Calculated properties

Formula & Symmetry & Case & Theory & Mean atomic volume [Å^3/atom] & expt. \\
\hline
3R-MoSe2 & R3m & -1.6% uniaxial strain along [0001] & r2SCAN+D3(BJ) & 20.2 & - \\
InAl$_4$P$_5$ & R3m, #160 & (0001) plane strained biaxially by +0.5% & BLYP+D3(BJ) & 21.7 & - \\
Sn$_2$ZrF$_8$ & C2/m, #12 & - & DFT (LDA) & 15.8 & - \\
Y$_2$PtZn & Amm2, #38 & - & r2SCAN+SOC & 22.6 & - \\
Mg2SnGeP4 & I-4 & - & r2SCAN+rVV10 & 23.3 & - \\
InGa$_2$P$_3$ & P3m1, #156 & (0001) plane strained biaxially by -0.8% & PET-MAD-S 1.6+D3(BJ) (machine-learned potential) & 21.4 & - \\
RuCuZnSn & F$\bar{4}$3m, #216 & - & OFR2 & 14.7 & - \\
MgCd$_2$ZnTe$_4$ & R3m, #160 & - & DFT-PBEsol & 32.3 & - \\
Y3Te2Se & P-3m1 & - & PET-OMat-S (machine-learned potential) & 27.5 & - \\
MgCd$_2$ZnSO$_3$ & Pm, #6 & - & DFT-PBEsol & 15.6 & - \\
Ca$_2$RhAgGa & Imm2, #44 & - & DFT-HSE06 & 22.5 & - \\
In$_2$AlGa$_3$As$_6$ & P1, #1 & - & SOGGA11 & 24.7 & - \\
indium gallium zinc oxide (InGaZnO$_4$) & R3m, #160 & (11$\bar{2}$0) plane strained biaxially by -3% & MACE-MPA-0 (machine-learned potential) & 11.9 & - \\
Ca$_3$As$_2$P & P$\bar{6}$2m, #189 & under uniaxial strain of -0.75% in the [0001] direction & DFT-r2SCAN & 25.4 & - \\
radium difluoride (RaF$_2$) & Fm$\bar{3}$m, #225 & - & r2SCAN-L & 21.6 & volume 21.65 Å³/atom (diffraction) \\
Pd5Sn & C2/m & -1.5% biaxial strain in the (010) plane & DFT-r2SCAN & 15.5 & - \\
FeNi5 & Cmmm & - & r2SCAN+rVV10 & 10.6 & - \\
TaPd$_2$ & Immm, #71 & (100) plane strained biaxially by -2.25% & DFT-r2SCAN & 15.4 & unstrained TaPd2 (Immm): volume 15.36 Å³/atom (diffraction) \\
Na$_8$SeS$_3$ & Pm$\bar{3}$m, #221 & - & DFT-r2SCAN & 23.5 & - \\
HfNb & Fd$\bar{3}$m, #227 & - & rev-vdW-DF2 & 19.6 & - \\
IrNiCu$_4$ & P4/mmm, #123 & - & r2SCAN+rVV10 & 11.7 & - \\
AgPdAl$_2$ & Fm$\bar{3}$m, #225 & - & revTPSS & 14.9 & - \\
nickel monogermanide (NiGe) & P2$_1$3, #198 & - & DFT-PBEsol & 12.6 & NiGe (Pnma): volume 13.40 Å³/atom (diffraction) \\
Ti$_2$MoGeSi$_5$ & C2, #5 & - & DFT-HSE06 & 13.9 & - \\